crystal & space group & case & method & result & expt. \\
\hline
niobium(III) nitride & P-62m, #189 & - & GGA-PBE & density of states N(E) averaged over approximately E$_F$ ± 0.2 eV 0.152 states/eV per atom & - \\
HfZr$_2$C$_3$ & I4/mmm, #139 & at the lattice parameters of HfTa$_2$C$_3$ & DFT-LDA & density of states N(E) averaged over approximately E$_F$ ± 0.2 eV 0.127 states/eV per atom & - \\
HfMoN$_2$ & P-6m2, #187 & - & GGA-PBEsol & density of states N(E) averaged over approximately E$_F$ ± 0.2 eV 0.266 states/eV per atom; mean magnitude of the group velocity on the Fermi surface 2.483 10⁵ m/s; G$_{Hill}$ 194.9 GPa; Hill-averaged Young's modulus 483.3 GPa; C$_{11}$ 548.4 GPa; C$_{12}$ 180.1 GPa & - \\
platinum & - & - & r²SCAN & density of states N(E) averaged over approximately E$_F$ ± 0.2 eV 1.741 states/eV per atom; mean magnitude of the group velocity on the Fermi surface 4.296 10⁵ m/s; intraband plasma frequency ω$_p$ (isotropic average) 8.851 eV; orientation-averaged ρλ product 3.612 10⁻¹⁶ Ω m² & plasma energy 5.15 eV (Drude fit by eye to infrared optical constants) \\